{"compound": "RbAuO2", "space_group": "Cmcm", "system": "+2.4% biaxial strain in the (001) plane", "measured": "unstrained RbAuO2 (Cmcm): volume = 20.89 Å³/atom (diffraction)", "method": "PET-OMAD-S (machine-learned potential)", "V/N [Å³ per atom]": 22.6}
{"compound": "Cd3Se2Te", "space_group": "Imm2, No. 44", "method": "DFT-PBE", "V/N [Å³ per atom]": 31.6}